First-principles data

Compound  Symmetry  System  Theory  Remark  Volume per atom [A^3/atom]  experiment
Ba3Ca3GaBiO2  P-4m2  -  revPBE+D3(BJ)  -  27  -
BaCo2Cr2O8  R-3, no. 148  -  PBE+U  -  13  -
rutile (TiO2)  -  (110) in-plane biaxial strain of +1.5%  Buckingham (force field)  -  10  unstrained TiO2 (P42/mnm): volume 10.39 Å³/atom (300 K, diffraction)
Na2TaNbO6  R3, no. 146  -  SevenNet-l3i5 (machine-learned potential)  -  12  -
TaSbS5  Amm2, no. 38  -  SevenNet-0 (machine-learned potential)  doubtful: it relaxed to a cell whose proportions differ from the given one's by over 8%  26  -
CuAu-ordered GaP0.5As0.5  -  -0.5% uniaxial deformation along [001]  PBE+D3(BJ)  -  22  -
ScLaBiAlO6  R3, no. 146  -  SevenNet-l3i5 (machine-learned potential)  -  14  -
PdCoOSe  R3m, no. 160  -  SevenNet-l3i5 (machine-learned potential)  -  15  -
AgCuAl  Imm2, no. 44  -  DFT (PBE)  -  15  -
ordered Ta0.5Nb0.5Co3  Fm-3m, no. 225  -  DFT (LDA)  -  11  -
EuGe2-type CaSi2  P-3m1  -  revPBE  -  22  volume 22.25 Å³/atom (diffraction)
ordered Sc0.5In0.5N  I41/amd, no. 141  external pressure of 15 GPa  SevenNet-0+D3(BJ) (machine-learned potential)  -  11  -
CdHgSeTe  R3m, no. 160  -  DFT (PBE)  -  33  -
GeSSe  P-3m1, no. 164  (0001) in-plane biaxial strain of +1.5%  PBE+D3(BJ)  -  21  -
B2NP  Pmm2  at 1.5 GPa  SevenNet-0+D3(BJ) (machine-learned potential)  doubtful: it relaxed to a cell whose proportions differ from the given one's by over 8%  12  -
CdZnSn4O10  Amm2, no. 38  (010) in-plane biaxial strain of -1%  DFT (r2SCAN)  -  14  -
Ta4WVC6  P3m1, no. 156  (0001) in-plane biaxial strain of -3.6%  DFT (PBE)  -  10  -
Bi2Te3  R-3m, no. 166  -  PBEsol+D3(BJ)  -  33  volume 33.87 Å³/atom (diffraction)
CoNi3Ge4  Pm, no. 6  -  DFT (PBE)  -  14  -
NbMoN2  P-3m1, no. 164  -  DFT (r2SCAN)  -  10  -
LuGaAlN3  Imm2  -  r²SCAN+rVV10  -  10  -
Sb2FeAlO6  C2/m, no. 12  -  SevenNet-0 (machine-learned potential)  -  12  -
Mg2Pd  P6222  -  EAM (force field)  doubtful: it relaxed to a cell whose proportions differ from the given one's by over 8%  20  -
Ti4CoNi3Si4  Pm  +1% biaxial strain in the (001) plane  MACE-MPA-0 (machine-learned potential)  -  13  -